DFT results

Compound	Space group	Functional	Formation enthalpy [eV per atom]	measured
RuOs₃Al₁₂	Pmm2	DFT-HSE06	-0.58	-
distorted rutile molybdenum dioxide	-	DFT-PBEsol	-2.02	formation enthalpy -588.9 kJ/mol, or -2.035 eV/atom (298 K)
Ti₃B₂N₂	R3̄m	DFT-r2SCAN	-1.55	-
disilicon dinitride oxide	Pbcn	DFT-r2SCAN	-1.83	Si2ON2 (Cmc21): formation enthalpy -888 kJ/mol, or -1.84 eV/atom (powder, 298.15 K, Knudsen-cell mass spectrometry)
RbBaTiNbO₆	R3m	DFT-r2SCAN	-3.04	-
Sr₂(NO₃)(OH)₃	P6̄2m	DFT-r2SCAN	-1.69	-
Ge₃Si	P3m1	DFT-r2SCAN	0.03	-
Ru₂Ir	Cmcm	DFT-PBEsol	0.00	-
KNa8V3O3S9	Cc	DFT-PBEsol	-1.37	-
Rb₁₂Th₆Se₁₉	P1	r2SCAN+rVV10	-1.75	-
Hg₂Tl₃	I4̄3d	DFT-r2SCAN	0.06	-
Al2SiB2	Pnma	DFT-r2SCAN	-0.03	-
Sr₂Rh₃Ir₂B₄	Fmmm	DFT-r2SCAN	-0.62	-
GdLuO₃	Pba2	DFT-r2SCAN	-3.78	-
In₂Al₃BiSb₄	R3m	HSE06+D3	-0.10	-
Hg₂PoTe	I4̄2d	r2SCAN+rVV10	-0.09	-
TlPb2LaSnSe4S	R3m	DFT-r2SCAN	-1.00	-
LaGaO	Cmcm	DFT-r2SCAN	-2.27	-
VTcN₄H₄	Pmma	r2SCAN+rVV10	-0.54	-
Ba₂HgGe	Fm3̄m	DFT-r2SCAN	-0.64	-
CuBeSi₃	P3m1	DFT-r2SCAN	-0.01	-
Ge₂AsTe	R3̄m	r2SCAN+rVV10	0.08	-
MgZnAl₂Sb₂Te₂	P2₁	DFT-r2SCAN	-0.51	-
La2NiSe2S2	I4/mmm	DFT-r2SCAN	-1.85	-
ScAl₃Ti₄O₁₂	R3	DFT-r2SCAN	-3.22	-
Al2SiSe	I-42d	DFT-r2SCAN	-0.37	-
IrPtP₃S	P2₁	DFT-r2SCAN	-0.82	-
ZnInAlO₄	P2/m	DFT-r2SCAN	-2.30	-
MnCu₄Sn	F4̄3m	DFT-r2SCAN	-0.04	-
NiZnAl₂	Fm3̄m	DFT-r2SCAN	-0.20	-
AuInS₂	I4̄2d	r2SCAN+rVV10	-0.36	-
Mg₂Fe₃GeSi₂N₈	P4̄	DFT-r2SCAN	-0.68	-